DFT results

Q: What does rev-vdW-DF2 give for indium(II) telluride (C2/m)?
A: The average volume per atom is 36.4 Å³ per atom.
As measured, InTe (Fm-3m) has a volume of 29.22 Å³/atom (diffraction).